{"formula": "PbMgSeTe", "sg": "P2/m", "xc": "HSE06 hybrid DFT", "calculated minimum vertical band gap [eV]": 0.872}
{"formula": "AlCuTe2", "sg": "I-42d", "case": "-2.25% uniaxial strain along [001], other dimensions held", "xc": "GLLB-SC", "calculated minimum vertical band gap [eV]": 2.538, "measured": "unstrained AlCuTe2 (I-42d): band gap = 2.06 eV"}
{"formula": "Cs2NaInCl6", "sg": "Fm-3m", "xc": "HSE06 hybrid DFT", "calculated minimum vertical band gap [eV]": 4.518, "measured": "optical gap = 4.9 eV (powder, UV-vis absorption)"}
{"formula": "Cd3BeS2Te2", "sg": "Pm", "case": "-1.5% biaxial strain in the (001) plane", "xc": "HSE06 hybrid DFT", "calculated minimum vertical band gap [eV]": 1.229, "hole conductivity effective mass (directional harmonic mean) [mₑ]": 0.315, "strain energy [meV atom⁻¹]": 3.984, "average in-plane normal stress (+ tensile, − compressive) [GPa]": -1.459}
{"formula": "Ne", "sg": "Im-3m", "case": "at 2 GPa", "xc": "HSE06+D3", "calculated minimum vertical band gap [eV]": 15.12, "measured": "Ne (solid, Fm-3m) at ambient pressure: band gap = 21.4 eV (between occupied and unoccupied single-particle bands)"}
{"formula": "Cd3BeTe4", "sg": "I-42m", "case": "+3.38% shear strain between [100] and [001]", "xc": "DFT (PBEsol)", "calculated minimum vertical band gap [eV]": 1.121}
{"formula": "CaIrO3-type MgSiO3", "xc": "DFT-LDA", "calculated minimum vertical band gap [eV]": 5.181, "measured": "MgSiO3 (enstatite, Pbca): band gap = 8.8 eV (300 K, normal-incidence specular reflectance)"}
{"formula": "TaNaF6", "sg": "Fm-3m", "xc": "r2SCAN meta-GGA", "calculated minimum vertical band gap [eV]": 7.006}
{"formula": "PtS", "sg": "P42/m", "case": "+2% biaxial strain in the (100) plane", "xc": "CAM-B3LYP", "calculated minimum vertical band gap [eV]": 4.013, "measured": "unstrained PtS (P42/mmc): optical gap = 0.8 eV (298 K)"}
{"formula": "KClF6", "sg": "R-3m", "case": "+0.8% biaxial strain in the (11-20) plane", "xc": "DSH", "calculated minimum vertical band gap [eV]": 7.154}
{"formula": "C4H8Cl2N8Zn", "sg": "P21/c", "case": "at 3 GPa", "xc": "r2SCAN+rVV10", "calculated minimum vertical band gap [eV]": 4.803}
{"formula": "KSbI4", "sg": "C2/m", "case": "+1.5% biaxial strain in the (100) plane", "xc": "evGW0@r2SCAN", "calculated minimum vertical band gap [eV]": 2.901}
{"formula": "GaAgSe2", "sg": "P-4m2", "xc": "r2SCAN0", "calculated minimum vertical band gap [eV]": 1.833, "measured": "GaAgSe2 (I-42d): band gap = 1.8 eV (powder, optical band gap)"}
{"formula": "Sn4H8N2S2", "sg": "C2/c", "case": "+2% biaxial strain in the (001) plane", "xc": "SOGGA", "calculated minimum vertical band gap [eV]": 1.759}
{"formula": "anosovite-type Ta3N5", "case": "+1.5% uniaxial strain along [100]", "xc": "HSE06@PBE", "calculated minimum vertical band gap [eV]": 2.603}
{"formula": "NbTaSrBa3O9", "sg": "P3m1", "case": "+3% biaxial strain in the (0001) plane, other dimensions held", "xc": "GW (G0W0 from HSE06)", "calculated minimum vertical band gap [eV]": 5.230}
{"formula": "C7H10O5", "sg": "P21", "case": "at 1 GPa", "xc": "DFT-LDA", "calculated minimum vertical band gap [eV]": 4.268}
{"formula": "Zn3Be2Se3Te2", "sg": "R3m", "case": "at 1 GPa", "xc": "evGW0@PBEsol", "calculated minimum vertical band gap [eV]": 2.111}
{"formula": "FePTe", "sg": "P21/c", "xc": "HSEsol", "calculated minimum vertical band gap [eV]": 1.879}
{"formula": "brownmillerite In2Sr2O5", "xc": "PBE0", "calculated minimum vertical band gap [eV]": 3.012}
{"formula": "C10H8I2N2Pt", "sg": "C2/c", "case": "at 4 GPa", "xc": "r2SCAN meta-GGA", "calculated minimum vertical band gap [eV]": 1.553}
{"formula": "Ge2BiNbO6", "sg": "R3", "xc": "rev-vdW-DF2", "calculated minimum vertical band gap [eV]": 2.425}
{"formula": "Hg4Mg3Se7", "sg": "R3m", "case": "R3m order with 43% unlike pairs", "xc": "B3LYP+SOC", "calculated minimum vertical band gap [eV]": 0.890}
{"formula": "GaCsSe3", "sg": "Cc", "xc": "r2SCAN meta-GGA", "calculated minimum vertical band gap [eV]": 2.169, "measured": "GaCsSe3 (monoclinic, one-dimensional chains with diselenide units, P21/c): band gap = 2.17 eV (powder, UV/vis diffuse reflectance)"}